DFT results

Crystal; Space group; Case; Method; Calculated bandgap energy [eV]; expt.
pyrochlore Zr2Y2O7; -; +3.6% axial strain in the [001] direction; HSEsol; 4.32; -
InTi3O; No. 63; P = 9 GPa; GGA-PBEsol; 0.00; -
PtB; I41/amd; -; r²SCAN; 0.00; -
Zn4Au5Hf; No. 123; -; GGA-PBEsol; 0.00; -
Zn3PbS4; No. 160; -; r²SCAN; 0.93; -
NbMoHf; No. 107; -; HSE; 0.00; -
GaBa2O3Br; No. 129; in the unit cell of Ba2InO3Br; r²SCAN; 1.86; -
Ca2AgHgAs2; P-6m2; on the lattice of Ca2AgAuAs2; GGA-PBEsol; 0.00; -
Ni3CoPd2Fe2Mn4; No. 107; -; r2SCAN-L; 0.00; -
Cu3Mg2SbO6; No. 167; -; HSE; 2.50; -
Hg4SSe3; P3m1; -; HSE03; 0.00; -
In2CaSb; No. 123; in the unit cell of CaIn2Bi; HSE; 0.00; -
InGa2Sc3N6; Amm2; +2% biaxial strain in the (001) plane; HLE16; 0.71; -
GaVO4; Pnc2; -; HSE; 3.56; -
CuAgAl2Te4; P1; -; HSE; 0.79; -
Ga2Cu3Pt2; No. 160; +1.5% axial strain in the [0001] direction; r²SCAN; 0.00; -
Lu2O2Cl5; Cmmm; on the lattice of U2O2Cl5; r2SCAN+SOC; 0.00; -
GaInSeTe; No. 187; -; HSE06+D3(BJ); 0.62; -
GaSb2Se; No. 12; P-1 starting geometry; HSE; 0.00; -
L21 Co2MnGe; -; +3% (001) biaxial strain; PBEsol+DMFT; 0.00; unstrained Co2MnGe (L21 Heusler, Fm-3m): band gap = 0 eV (metallic, no gap)
Sb2AsSe2; No. 12; -; optB88-vdW; 0.00; -
CuNi2Te6; No. 12; -; PBEsol+DMFT; 0.00; -
Ac2S2Te; No. 164; -; HSE; 3.09; -
pyrochlore In2Si2O7; -; [001]–[110] shear strain: +1.8%; HSE; 3.79; -